With DFT-LDA, we obtain for the (001) surface plane of orthorhombic Sn$_4$Al (space group Ccce) (6.6 Å thin film) an average DOS within approximately ±0.2 eV of the Fermi level of 0.572 states/eV per atom.
Calculations on monoclinic PtSSe (space group Cm) with DFT-LDA yield a mean atomic volume of 19 Å^3/atom.
Calculations on the (11-20) surface plane of hexagonal AlAuTi (space group P-6m2) (4.3 Å thin film) with HSE yield a calculated electronic band gap of 0.0 eV.
Calculations on a neutral hafnium vacancy (VHf) (next to 6 S) in a sheet of SnHf$_2$S$_5$Se (27-atom supercell, referenced to the pure elements) with r²SCAN+SOC (remark: doubtful: it includes the strain energy of another functional's geometry) yield an energy of formation of 7.6 eV.
With GGA-PBEsol, we obtain for the (10-10) surface of RuCuZn2 (space group R-3m) (7.7 Å film) a vacuum work function of 4.5 eV.
Calculations on Sn substituting for In (site 2 of 8) in In8N5As3 (space group P3m1) (1 in 24) with r²SCAN yield an average DOS within approximately ±0.4 eV of the Fermi level of 0.101 states/eV per atom.
With HSE, we obtain for hexagonal Zn$_2$BeSTe$_2$ (space group P6$_3$mc) a mean atomic volume of 24 Å^3/atom.
With BEEF-vdW, we obtain for a neutral In vacancy (site 1 of 2) in YSc2In3N6 (space group P4/mmm) (48-atom cell, from the pure elements) (remark: doubtful: it includes the strain energy of another functional's geometry) an energy of formation of 3.9 eV.
With HSE, we obtain for monoclinic SnIrSe (space group P2$_1$/c) (remark: doubtful: it includes the strain energy of another functional's geometry) a formation energy of -0.5 eV/atom.
With GGA-PBEsol, we obtain for a sulfur dopant on a tellurium site (STe) in monoclinic CuSc$_4$Te (space group P2$_1$/m) (1/4 substitution) a substitution energy E$_{sub}$ of -0.7 eV.
With SCAN, we obtain for a tin dopant on a silicon site (SnSi) in A15 Cr$_3$Si (1/8 substitution) (remark: doubtful: it includes the strain energy of another functional's geometry) a substitution energy E$_{sub}$ of 2.7 eV.
Calculations on tetragonal PtFr$_2$H$_2$ (space group I4/mmm) with GGA-PBEsol yield a formation energy of -0.2 eV/atom.
With GGA-PBEsol, we obtain for a silicon dopant on a gallium site (SiGa) in tetragonal GaCa$_5$Ge$_2$ (space group I4/mcm) (1/4 substitution) (remark: doubtful: the average over energy may be far from the value at the Fermi level itself, and can even change the other way) an average DOS within approximately ±0.4 eV of the Fermi level of 0.601 states/eV per atom.
With WC, we obtain for a calcium dopant on a niobium site (CaNb) (3-fold site) in hexagonal perovskite Nb$_4$Ba$_5$O$_{15}$ (1/4 substitution) a total spin magnetic moment of the cell of 3 Bohr magnetons and a maximum local spin moment of 0.825 Bohr magnetons.
With r²SCAN, we obtain for tetragonal Al$_4$CoY$_2$Ge$_2$ (space group I4/mmm) a unit-cell parameter a of 4.107 Å, a lattice constant c of 19.46 Å, a mass density of 4.957 g cm⁻³, a nearest-neighbor distance averaged over all atoms of 2.614 Å and a closest atom–atom distance of 2.414 Å.
Calculations on the (010) surface plane of monoclinic W$_2$Ta$_2$C$_3$Si (space group C2/m) (7.7 Å thin film) with r²SCAN (remark: doubtful: it includes the strain energy of another functional's geometry) yield a surface energy of 2.3 J/m2.
Calculations on Fe3Co3PdNi9 (space group Pm) with r²SCAN+rVV10 yield an average DOS within approximately ±0.4 eV of the Fermi level of 0.779 states/eV per atom, a spin polarization ratio near the Fermi energy of -66.35 % and a maximum local spin moment of 3.134 Bohr magnetons.
With GGA-PBEsol, we obtain for Mg substituting for Ag in ScAgZn2 (space group F-43m) (1 in 8) an average DOS within approximately ±0.4 eV of the Fermi level of 0.390 states/eV per atom.
With PET-OMat-S (machine-learned potential), we obtain for CuAl2AsSe2 (space group F222) a mean atomic volume of 23 Å^3/atom.
Calculations on hexagonal Pd$_3$V (space group P6$_3$/mmc) with r²SCAN yield a mean atomic volume of 14 Å^3/atom. When Pd3V (I4/mmm) is measured, the volume is 14.34 Å³/atom (diffraction).
Calculations on trigonal Hf$_2$SeTe$_3$ (space group P-3m1) with r²SCAN+D3(BJ) yield a mean atomic volume of 30 Å^3/atom.
With DFT-LDA, we obtain for a nanosheet of rhombohedral TiZr$_3$S$_8$ (space group R-3m) (thickness 1 layer) an ionisation energy of 6.4 eV.
With r²SCAN, we obtain for the (10-10) surface plane of rhombohedral HgCdS$_2$ (space group R-3m) (7.1 Å thin film) a surface energy of 0.2 J/m2.
With MS1, we obtain for As substituting for S (site 3 of 3) in Y3CuGeS7 (space group P63) (1 in 14) a calculated largest spacing between adjacent energy levels near the Fermi level of 1.375 eV and a calculated gap between the highest occupied and lowest unoccupied levels of 0.236 eV. In the lab, undoped Y3CuGeS7 (hexagonal, P63) shows a band gap of 2.12 eV (approximate value).